Computed values

GW (G₀W₀@PBE) gives orthorhombic BaTiO3 (+2.4% biaxial strain parallel to (001)) a theoretical band gap of 3.75 eV. Measurements on unstrained BaTiO3 (tetragonal perovskite) find a band gap of 3.2 eV (approximate value).

GGA-PBEsol predicts that Au3Ag2Cu2Sn2 (P3m1, no. 156) has a theoretical band gap of 0.00 eV.

PBE+D3(BJ) gives trigonal Se (P3221) a theoretical smallest direct gap of 0.482 eV. In experiments on it, the smallest direct gap is 1.95 eV (at an unstated temperature).

PBEsol+D3 gives Li2Be2CTe (P4mm, no. 99) a density of states within about 0.2 eV of the Fermi level of 0.167 states/eV per atom.